First-principles data

Formula, Space group, System, Theory, Result, observed
BeSb2Sn, I-42d, -, r2SCAN+rVV10, modulus of rigidity (G) 35 GPa; Young's modulus of elasticity 86 GPa, -
B6Co21Sb2, Fm-3m, -, r2SCAN, cell volume per atom 10.0 Å^3/atom, volume 10.25 Å³/atom (diffraction)
zinc-blende InP, F-43m, C on P's site, "the study of a defect (r2SCAN+rVV10, against HSE06's band edges)", "formation energy of the defect with the Fermi level at mid-gap, under growth conditions that favour it 2.41 eV", -
Ge2O6Ti, P4_2/mnm, -, HSE06, computed minimum direct band gap 3.28 eV, -